Calculated properties

CaZn3Te4 (I-42m) was studied in HSE, where its calculated smallest valence-to-conduction band separation at the same k-point equals 2.13 eV, its calculated fundamental gap including spin–orbit effects equals 1.86 eV, its ρ<sub>calc</sub> equals 4.76 g cm⁻³ and its energy above the lowest-energy combination of other phases equals 120 meV/atom. monoclinic Li<sub>4</sub>Sr<sub>3</sub>Ge<sub>2</sub>N<sub>6</sub> (C2/m) was studied in r²SCANh, where its calculated smallest valence-to-conduction band separation at the same k-point equals 3.61 eV, its calculated fundamental gap including spin–orbit effects equals 3.42 eV, its ρ<sub>calc</sub> equals 4.49 g cm⁻³ and its energy above the lowest-energy combination of other phases equals -10 meV/atom. monoclinic PbZrO<sub>4</sub> (P2/c) was studied in HSE, where its calculated smallest valence-to-conduction band separation at the same k-point equals 3.43 eV. Within HSE, Li2MgGeO4 (Pmn21) is found to have a calculated smallest valence-to-conduction band separation at the same k-point of 5.87 eV, a ρ<sub>calc</sub> of 3.37 g cm⁻³ and an energy above the lowest-energy combination of other phases of -24 meV/atom. Measurements on it find a band gap of 5.47 eV (orthorhombic Pmn2_1, powder, 300 K, diffuse reflectance spectroscopy). triclinic Ag<sub>2</sub>HgSnTeSe<sub>3</sub> (P1) was studied in r²SCANh, where its calculated smallest valence-to-conduction band separation at the same k-point equals 0.57 eV, its ρ<sub>calc</sub> equals 6.34 g cm⁻³ and its energy above the lowest-energy combination of other phases equals 3 meV/atom. Within HSE, orthorhombic Hg<sub>3</sub>TeS<sub>2</sub> (Fdd2) is found to have a calculated smallest valence-to-conduction band separation at the same k-point of 0.11 eV. rhombohedral YBiSe<sub>3</sub> (R3m) was studied in HSE, where its calculated smallest valence-to-conduction band separation at the same k-point equals 1.57 eV. Within HSE, trigonal Na<sub>2</sub>TeO<sub>3</sub> (sodium tellurite) (P-3) is found to have a calculated smallest valence-to-conduction band separation at the same k-point of 4.76 eV, a calculated fundamental gap including spin–orbit effects of 4.57 eV, a ρ<sub>calc</sub> of 3.98 g cm⁻³ and an energy above the lowest-energy combination of other phases of 46 meV/atom. monoclinic copper germanium sulfide was studied in HSE, where its calculated smallest valence-to-conduction band separation at the same k-point equals 1.35 eV, its ρ<sub>calc</sub> equals 4.39 g cm⁻³ and its energy above the lowest-energy combination of other phases equals -27 meV/atom. When it is measured, the band gap is 1.59 eV (exciton photoluminescence) and the density is 4.36 g/cm³. Within HSE, orthorhombic La<sub>6</sub>BO<sub>6</sub>N<sub>3</sub> (Cmc2<sub>1</sub>) is found to have a calculated smallest valence-to-conduction band separation at the same k-point of 2.02 eV and a calculated fundamental gap including spin–orbit effects of 2.02 eV. Within r²SCANh, orthorhombic Ba<sub>2</sub>Ta<sub>2</sub>O<sub>7</sub> (Cmcm) is found to have a calculated smallest valence-to-conduction band separation at the same k-point of 4.30 eV, a ρ<sub>calc</sub> of 7.68 g cm⁻³ and an energy above the lowest-energy combination of other phases of 14 meV/atom. Within HSE, orthorhombic Li<sub>5</sub>ScO<sub>4</sub> (Pbca) is found to have a calculated smallest valence-to-conduction band separation at the same k-point of 6.26 eV. monoclinic VB<sub>2</sub>O<sub>4</sub> (P2<sub>1</sub>/c) was studied in r²SCAN+U, where its calculated smallest valence-to-conduction band separation at the same k-point equals 2.98 eV. Al2SbAs (I-42d) was studied in r²SCAN+rVV10, where its calculated smallest valence-to-conduction band separation at the same k-point equals 1.52 eV. trigonal Sr<sub>2</sub>In<sub>2</sub>SeS<sub>4</sub> (P-3m1) was studied in HSE06+D3, where its calculated smallest valence-to-conduction band separation at the same k-point equals 0.96 eV, its calculated fundamental gap including spin–orbit effects equals 0.84 eV, its ρ<sub>calc</sub> equals 4.24 g cm⁻³ and its energy above the lowest-energy combination of other phases equals 114 meV/atom. Within r²SCAN, tetragonal CaBeO<sub>2</sub> (I-42d) is found to have a calculated smallest valence-to-conduction band separation at the same k-point of 5.51 eV.